Calculated properties

1. 4H-silicon carbide, at 6 GPa: GW (G0W0@PBE) theoretical band-gap energy 3.14 eV [experimental value: SiC (4H, P63mc) at ambient pressure: band gap 3.26 eV (300 K)]
2. KLaTi2O6 (space group Fm-3m, No. 225): DFT (PBE) arithmetic mean of the Voigt and Reuss shear moduli 104.3 GPa, VRH-averaged elastic modulus E 261.4 GPa, elastic constant C12 104.9 GPa, elastic constant C44 102.4 GPa, S-wave velocity of the polycrystalline material 4.544 km/s
3. WMoIrO9 (space group P4mm, No. 99): PET-OMAD-S (machine-learned potential) lowest zone-center optical phonon frequency (negative if imaginary) -212.6 cm⁻¹
4. beta-SrSi2 (space group I41/amd), +1.2% uniaxial strain along [001]: CHGNet 0.3.0 (machine-learned potential) mean atomic volume 23.3 Å^3/atom [experimental value: unstrained SrSi2 (I41/amd): volume 22.63 Å³/atom (diffraction)]
5. Li3Mn5Tl4O12 (space group C2/m): PBE+U largest local spin magnetic moment μ_spin 4.580 μ_B
6. FeNiB (space group Ima2, No. 46), -2.4% uniaxial strain along [010]: DFT (PBEsol) length of lattice vector a 4.213 angstrom, b lattice parameter 4.868 angstrom, unit-cell parameter c 5.000 angstrom, mass per unit volume 8.118 g cm⁻³, mean nearest-neighbour distance 2.110 angstrom, minimum first-shell distance around Fe 2.106 angstrom
7. CsKPb2Br6 (space group P4/mmm, No. 123): PET-OMAD-S (machine-learned potential) mean atomic volume 40.3 Å^3/atom
8. Cd2Zn2S3Se (space group P3m1, No. 156): DFT (PBE) elastic constant C13 37.20 GPa, elastic constant C33 105.9 GPa, elastic constant C44 18.56 GPa, Poisson's ratio (Voigt–Reuss–Hill average) 0.331, isotropic aggregate VP 4.322 km/s, S-wave velocity of the polycrystalline material 2.171 km/s